LiInO (Pmmm), pressurized to 2.5 GPa
functional: PBEsol
V/N: 12.8 Å³/atom

CrBaF₆ (R-3m), antiferromagnetic order between adjacent (0001) planes
functional: r2SCAN
calculated energy gap: 0.00 eV

IrAg2CuAl4 (P3m1), +1.5% biaxial strain in the (0001) plane
functional: HSE06
calculated energy gap: 0.00 eV

NbCa₂N₃ (C2/c), -2% (010) biaxial strain
functional: PBEsol
hole effective mass mh* harmonically averaged over directions: 1.621 m_0
strain energy: 6.557 meV per atom
half-trace of the in-plane stress tensor (compression negative): -3.336 GPa

FeRuP₄ (P2/m), -1% (001) biaxial strain
functional: HSE06
V/N: 13.1 Å³/atom

SnSrO₃ (Imma), +2% biaxial strain parallel to (100), zero out-of-plane strain
functional: rigid-ion Morse (force field)
strain energy: 11.31 meV per atom
half-trace of the in-plane stress tensor (compression negative): 6.429 GPa

Mo₂V (P-3m1)
functional: WC
remark: doubtful: it includes the strain energy of another functional's geometry
E_f: -0.11 eV/atom

Mg₂SbPO₆ (Cmcm)
functional: BEEF-vdW
calculated energy gap: 3.55 eV

HfTi2Si3 (C2)
functional: HSE06
remark: doubtful: it includes the strain energy of another functional's geometry
E_f: -0.81 eV/atom

SiCl₄ (I-43m), pressurized to 1.5 GPa
functional: HSE06+D3
cell parameter a: 6.622 angstrom
ρ: 1.943 g/cm³
mean nearest-neighbour distance: 2.008 angstrom
min. Cl–1NN distance: 2.008 angstrom
distance from chlorine to the furthest atom in its first coordination sphere: 2.008 angstrom
ΔV/V0: -20.86 %
expt.: SiCl4 (phase not stated) at ambient pressure: density = 1.9 g/cm³ (176 K)

Ag2HgPbS2Te2 (C2)
functional: PET-MAD-S 1.6 (machine-learned potential)
lowest zone-center optical phonon frequency (negative if imaginary): 16.69 cm⁻¹

Al₂Ru (Fddd), +1% (001) biaxial strain
functional: TASK
calculated energy gap: 0.33 eV
expt.: unstrained Al2Ru (Fddd): band gap = 0.3 eV (polycrystal, 95% dense, Arrhenius fit of resistivity above 500 K)